DFT results

r2SCAN meta-GGA predicts that Sn₃Pt₃ZrTh₂ in Imm2, orthorhombic has a calculated bandgap energy of 0.90 eV. r2SCAN meta-GGA gives NbZrSi in P4/nmm, tetragonal a formation energy from the elements of -0.80 eV atom⁻¹. PBE+U gives Ni₅O₈ in R-3m, rhombohedral a volume of 10.9 Å³/atom. r2SCAN meta-GGA predicts that NbZrEuB₆ in P6mm, hexagonal has a mass density of 6.96 g cm⁻³, an energy above the convex hull of competing phases of 27 meV/atom, a cohesive energy (E_coh) of 6.46 eV atom⁻¹ and a Fermi-level density of states of 0.31 per eV per atom. DFT (PBE) predicts that Rh2GeS3 in P21 has a mass density of 6.46 g cm⁻³, an energy above the convex hull of competing phases of 28 meV/atom, a cohesive energy (E_coh) of 4.55 eV atom⁻¹ and a Fermi-level density of states of 0.07 per eV per atom. r²SCAN+rVV10 predicts that MgIn2Se4 in P21/m has a volume of 27.4 Å³/atom. PET-MAD gives SrBa₂TeO₆ in R-3, rhombohedral (temperature: 1600) a linear thermal expansivity α averaged over 300–1600 K in MD with a foundation potential of 12.9 10⁻⁶/K. a Pourbaix diagram (r²SCAN, with tabulated energies of ions and oxides) predicts that Th₅O₈Se₂ in I4/mmm, tetragonal has a max. dissolved or volatilized atom fraction (O and H not counted, pH 7, E = −0.7 to 0.7 V) of 29 %, a volume of oxygen-bearing solid products relative to the original volume at the maximum Pourbaix decomposition energy (pH 7, −0.7 to 0.7 V) of 0.9 and a max. ΔG_pbx (pH 7, −0.7 to 0.7 V) of 0.30 eV atom⁻¹.